Computed values

[SevenNet-0 (machine-learned potential)] CuGaRbN2 (space group P-4m2, no. 115): V/N = 17 A^3/atom
[r²SCAN] Al8P2As3Sb3 (space group P3m1), +2.4% uniaxial strain along [0001]: V/N = 25 A^3/atom
[AM05] Al6CoNi3 (space group P3m1, no. 156): V/N = 13 A^3/atom
[revPBE] Al3PAs2 (space group Imm2): V/N = 23 A^3/atom
[PET-MAD-S 1.6 (machine-learned potential)] InGa2AlAs4 (space group R3m): V/N = 24 A^3/atom
[GGA-PBE] As (space group Pm-3m, no. 221): V/N = 20 A^3/atom [lab value: As (R-3m): volume = 21.52 Å³/atom (299 K, diffraction)]
[SevenNet-l3i5 (machine-learned potential)] SnSi5C6 (space group Cm, no. 8), uniaxial strain ε = +1.5% along [001]: V/N = 11 A^3/atom
[GGA-PBE] hcp Hf (space group P6_3/mmc, no. 194): V/N = 23 A^3/atom [lab value: volume = 22.35 Å³/atom (diffraction)]
[r²SCAN] NbHfN2 (space group P4/mmm, no. 123): V/N = 11 A^3/atom
[GGA-PBEsol] MnCdSe2 (space group Pm, no. 6), under biaxial strain of +1% in the (100) plane: V/N = 26 A^3/atom
[GGA-PBE] wurtzite ZnS, under biaxial strain of -1% in the (0001) plane: V/N = 20 A^3/atom [lab value: unstrained ZnS (P63mc): volume = 19.81 Å³/atom (diffraction)]
[DFT-LDA] SnIn3Ag3Sb (space group Pm, no. 6): V/N = 23 A^3/atom
[PBE+D3(BJ)] TaMoSe4 (space group P-3m1), -0.75% biaxial strain in the (0001) plane: V/N = 20 A^3/atom
[PET-OMat-S (machine-learned potential)] Ru2IrNi (space group P2/m), at 20 GPa: V/N = 13 A^3/atom
[GFN1-xTB (tight binding)] MoW2NbS8 (space group Pmm2, no. 25): V/N = 17 A^3/atom
[rigid-ion Morse (force field)] TiO2 (space group P3_221, no. 154): V/N = 19 A^3/atom [lab value: TiO2 (P42/mnm): volume = 10.39 Å³/atom (diffraction)]
[SevenNet-l3i5 (machine-learned potential)] BaSnTi2O6 (space group Amm2): V/N = 13 A^3/atom
[PET-OMat-S (machine-learned potential)] Co11Rh (space group Pmm2, no. 25), P = 15 GPa: V/N = 10 A^3/atom
[GGA-PBE] WSnS4 (space group Imma, no. 74), under biaxial strain of +1.5% in the (001) plane: V/N = 24 A^3/atom
[PBE+D3(BJ)] Mo4S3Se5 (space group Pm): V/N = 19 A^3/atom
[EAM (force field)] Pt3Co3Fe2 (space group P4mm, no. 99): V/N = 12 A^3/atom
[GGA-PBE] NiCo7Fe2 (space group P3m1, no. 156), under biaxial strain of +4.5% in the (0001) plane: V/N = 12 A^3/atom
[GGA-PBE] Cu3Co (space group Pmmm, no. 47), under biaxial strain of +3% in the (001) plane: V/N = 12 A^3/atom
[DFT-LDA] LiCl (space group I4/mmm, no. 139): V/N = 19 A^3/atom [lab value: LiCl (Fm-3m): volume = 17.00 Å³/atom (diffraction)]